formula  space group  case  functional  volume [Å³ per atom]  lab value
Li2AgAsS4  I-42m  -  optB88-vdW  21.0  -
LiAu3Y4  P4/mmm  (001) biaxial strain, ε = +2.4%  vdW-DF-C09  22.8  -
ScCd3AlO6  R3m  at 16 GPa  r2SCANh  12.1  -
Cd6S2Te3Se  Cm  -  DFT-r2SCAN  30.7  -
NiGe  P4/nmm  -  DFT-PBEsol  12.8  NiGe (Pnma): volume = 13.40 Å³/atom (diffraction)
GaZn2Ir4Mg  P4/mmm  -  DFT-r2SCAN  13.8  -
CsLiZnF6  P312  -  PET-OMat-S (machine-learned potential)  17.8  -
Al2Ga2AsSb3  P3m1  (11-20) biaxial strain, ε = +1%  DFT (LDA)  27.1  -
CuAlBr4  I-4  -  DFT-r2SCAN  29.5  CuAlBr4 (P-42c): volume = 29.04 Å³/atom (293 K, diffraction)
Ga3Al2PAs4  R3m  -  PBEsol0  21.9  -
Al4S4TeSe  Imm2  -  r2SCAN+D4  24.7  -
Ir2RuNb  P4/mmm  -  PET-MAD-S 1.6 (machine-learned potential)  14.7  -
TiCu2Li2S4  I-42m  -  DFT-PBEsol  18.4  -
Zn2PdRu  P4/mmm  -  DFT-r2SCAN  13.6  -
In4PBi2Sb  P-4m2  -  DFT-PBEsol  33.6  -
Zn2PtBaSi  I4mm  -  PET-OMat-S (machine-learned potential)  21.2  -